At the DFT-PBEsol level, TaAg2 [Immm] shows a Fermi-surface average of vF of 4.583 10⁵ m/s, a G_Hill of 51.21 GPa, a polycrystalline Young's modulus (Hill) of 139.5 GPa, a VRH Poisson's ratio of 0.362, a polycrystalline longitudinal elastic wave velocity vl of 4.238 km/s and a transverse elastic wave velocity in the polycrystal of 1.972 km/s.
At the SOGGA11 level, Ba2CoZnSe6 [Fm-3m] shows an E_f of -0.70 eV per atom.
According to DFT-r2SCAN, CuNb13O33 [C2/m] (biaxial ε∥ = +1.5%, (100) plane) has an average volume per atom of 14.4 Å^3/atom. When unstrained CuNb13O33 (C2/m) is measured, the volume is 14.04 Å³/atom (294 K, diffraction).
At the vdW-DF3-opt1 level, Cd6SnSiNF [F-43m] shows an average volume per atom of 19.8 Å^3/atom.
According to LDA (VWN), LaMn2Si2C [P4/mmm] (no spin) has a density of states N(E) averaged over approximately EF ± 0.4 eV of 0.730 states/eV per atom.
According to PET-OMat-S (machine-learned potential), Ni3Cu2Zn3 [Immm] has an average volume per atom of 12.0 Å^3/atom.
At the SevenNet-0 (machine-learned potential) level, GaAlBAs3 [Cm] shows a G_Hill of 30.57 GPa, a polycrystalline Young's modulus (Hill) of 80.63 GPa, a VRH Poisson's ratio of 0.319, a calculated Vickers hardness (empirical relation) of 4.615 GPa, a polycrystalline longitudinal elastic wave velocity vl of 4.993 km/s and a transverse elastic wave velocity in the polycrystal of 2.575 km/s.
According to PBE0, SnPt3S8 [C2/m] (biaxial ε∥ = -1.2%, (100) plane) has a theoretical direct band gap of 2.631 eV.
At the rVV10 level, C4H8N2O2Se [P-1] (+0.5% biaxial strain in the (010) plane) (remark: doubtful) shows a mh* (harmonic average over directions) of 3.586 m₀.
According to MACE-MPA-0 (machine-learned potential), Sr2RuAlSe6 [Fm-3m] has an E_f of -0.77 eV per atom.
According to DFT-r2SCAN, BaSr3O8 [Pmm2] (under +3.38% shear between [001] and [100]) has a median photon energy of the optical transitions of 9.926 eV, an E_strained − E_unstrained of 2.370 meV per atom and a shearing stress of 1.216 GPa.
At the vdW-DF-C09 level, tetragonal BaTiO3 (uniaxially strained by +2.4% along [110]) shows an average volume per atom of 12.9 Å^3/atom. In experiments on unstrained BaTiO3 (P4mm), the volume is 12.85 Å³/atom (diffraction).
At the WC level, Ni3AlSi2 [P4/mmm] (under 2.5 GPa pressure) shows a theoretical band gap of 0.00 eV.
At the DFT-PBEsol level, fergusonite LuNbO4 [C2/c] (+2% uniaxial strain along [010], other dimensions held) shows a theoretical direct band gap of 3.664 eV.
According to DFT-PBEsol, NaNi2AlSe4 [I-42m] has a theoretical density of 4.893 g/cc, a mean distance to the closest neighbouring atom of 2.398 angstrom, an a-axis length of 6.212 angstrom, a c lattice constant of 8.499 angstrom and a ⟨d⟩ from the Ni site to its 4 NNs of 2.333 angstrom.
According to DFT-r2SCAN, Nb2SeS [Cm] (-2% biaxial strain in the (001) plane) has an a-axis length of 6.592 angstrom, a b-axis lattice constant of 6.671 angstrom, a c lattice constant of 12.37 angstrom, a theoretical density of 7.519 g/cc, a mean distance to the closest neighbouring atom of 2.525 angstrom and a shortest bond length from Se to its first coordination sphere of 2.534 angstrom.